Simulation summary

Sc2STe2 [Cm] | MACE-MPA-0+D3(BJ) (machine-learned potential) | formation energy -1.30 eV per atom
Pd2Ni2SnGe [C2/m, no. 12] | DFT-r2SCAN | density of states within about 0.4 eV of the Fermi level 0.268 states/eV per atom
β-magnesium molybdate, under uniaxial strain of +3% in the [100] direction | DFT-HSE06 | calculated smallest direct gap 5.324 eV | energy relative to the unstrained cell 3.901 meV/atom | uniaxial stress, positive in tension 3.262 GPa; vs expt.: MgMoO4 (C2/m): optical gap = 4.97 eV (the energy at which the edge's Urbach tails converge, from 100 to 500 K, by optical absorption, on a single crystal)
SnGe3Pb10 [R3m] | vdW-DF2 | density of states within about 0.4 eV of the Fermi level 0.311 states/eV per atom
MoW2S8 [P-3m1, no. 164] | rev-vdW-DF2 | density 4.960 g/cm³ | mean distance to the nearest neighbour 2.214 Å | lattice constant a 7.126 Å | lattice constant c 5.482 Å | mean distance from the Mo site to its 6 nearest neighbours 2.379 Å
hexagonal close-packed titanium, biaxially strained by +1% in the (11-20) plane | r2SCAN-L | calculated band gap 0.00 eV; vs expt.: unstrained Ti (P63/mmc): band gap = 0 eV (a metal, no gap)
KNaMnH6 [I-4m2] | AM05 | magnetic moment 0.33 μB per atom
Hg2Pb3SSe4 [R3m] | DFT-HSE06 | density 6.654 g/cm³ | mean distance to the nearest neighbour 2.757 Å | lattice constant a 4.309 Å | lattice constant c 63.81 Å | mean distance from the Pb site to its 4 nearest neighbours 2.976 Å
Pb5GeSe3S3 [P4/mmm, no. 123] | PET-MAD-S 1.6 (machine-learned potential) (remark: without LO-TO splitting) | highest zone-center phonon 197 cm⁻¹
PbZn4SSe4 [R3m] | DFT-r2SCAN | volume 20.1 Å³ per atom
Cu4SnSiS6 [Cm, no. 8] | CAM-B3LYP | calculated smallest direct gap 3.391 eV; vs expt.: Cu2Sn0.5Si0.5S3 (alloy, Cc): band gap = 1.4 eV
Pt2Ni3Pb4 [P3m1], at 6 GPa | r2SCAN+SOC | density of states within about 0.2 eV of the Fermi level 0.477 states/eV per atom
BaMo2O4 [I41/amd, no. 141] | BLYP | largest spin moment on one atom 1.981 μB
CaGe4O9 [C2, no. 5], +1% biaxial strain parallel to (010), zero out-of-plane strain | DFT-r2SCAN | calculated band gap 3.73 eV
Zr3PtNiMnAl3 [P-6] | WC (remark: doubtful: it includes the strain energy of another functional's geometry) | formation energy -0.71 eV per atom
tetragonal lanthanum niobate | DFT-HSE06 | calculated band gap 5.89 eV; vs expt.: LaNbO4 (monoclinic fergusonite, C2/c): band gap = 4.35 eV (powder, UV-vis diffuse reflectance)
SrMoS3 [Pm-3m, no. 221], pressurized to 1.5 GPa | DFT-r2SCAN | density of states within about 0.2 eV of the Fermi level 0.491 states/eV per atom
Be2Zn3S5 [R3m, no. 160], pressurized to 5 GPa | DFT-PBEsol | electron effective mass 0.41 electron masses
K2H4CoTe2O10 [P-1, no. 2] | HSE12s | onset of strong absorption (10 per μm) 2.672 eV | reflectance at 589 nm 19.52 % | refractive index at 589 nm 2.583 | extinction coefficient at 589 nm 0.000 | refractive index at 193 nm 1.681 | extinction coefficient at 193 nm 0.593
Sr3SnS [Pm-3m, no. 221] | DFT-HSE06 | formation energy -1.18 eV per atom
gold(I) cyanide [R3m, no. 160] | DD-PBE0 | calculated smallest direct gap 4.634 eV
UAsTe [P4/nmm, no. 129], biaxially strained by +3% in the (001) plane | DFT-HSE06 | density of states within about 0.2 eV of the Fermi level 0.319 states/eV per atom | spin polarisation near the Fermi level 40.46 % | largest spin moment on one atom 2.064 μB | energy relative to the unstrained cell 23.93 meV/atom | mean in-plane stress, positive in tension 3.831 GPa; vs expt.: unstrained UAsTe (UGeTe type, I4/mmm): ordered moment = 1.6 μB (for U)
aluminum [Fm-3m, no. 225] | RPA@r2SCAN | energy relative to the Pm-3n structure -83.24 meV/atom
Hf6NiAs2 [P-62m, no. 189] | DFT-r2SCAN | density of states within about 0.2 eV of the Fermi level 0.553 states/eV per atom
V3Se4Te2 [P3m1], spins ferromagnetic | GAM | density of states within about 0.4 eV of the Fermi level 0.559 states/eV per atom | spin polarisation near the Fermi level -21.59 % | largest spin moment on one atom 1.187 μB
Nb2Zr2CN3 [R-3m] | DFT-r2SCAN | density 7.538 g/cm³ | mean distance to the nearest neighbour 2.241 Å | lattice constant a 3.219 Å | lattice constant c 31.10 Å | mean distance from the Nb site to its 6 nearest neighbours 2.223 Å
silicon diselenide [Ibam, no. 72], under uniaxial strain of -1.5% in the [100] direction | rev-vdW-DF2 (remark: doubtful: it relaxed to a cell whose proportions differ from the given one's by over 8%) | volume 27.6 Å³ per atom; vs expt.: unstrained SiSe2 (Ibam): volume = 28.28 Å³/atom (diffraction)
Cs4Mg2Cd2Sb3As [Fmm2, no. 42], pressurized to 2 GPa | DFT-r2SCAN | hole mass (harmonic mean over directions) 0.424 m_e
B1 niobium carbide | DFT-PBEsol | volume 11.0 Å³ per atom; vs expt.: volume = 11.16 Å³/atom (diffraction)
FeCo2Pd [P4/mmm, no. 123] | DFT-PBEsol | magnetic moment 1.61 μB per atom
Cu2HgSnS2Se2 [Ama2] | DFT-PBEsol | energy relative to the Fmm2 order 14.78 meV/atom
W3SSe5 [Cm, no. 8] | HSE03 | calculated band gap 0.00 eV